Q: What does rev-vdW-DF2 give for ordered ZrSe₀.₂₅Te₁.₇₅ (space group P3m1)?
A: The density of states within about 0.4 eV of the Fermi energy is 0.509 states/eV per atom.

Task: estimate the DFT-LDA result for WS2 (space group P63/mmc) (+3% biaxial strain in the (0001) plane).
Answer: volume per atom 17.9 Å^3/atom
As measured, unstrained WS2 (P63/mmc) has a volume of 17.68 Å³/atom (diffraction).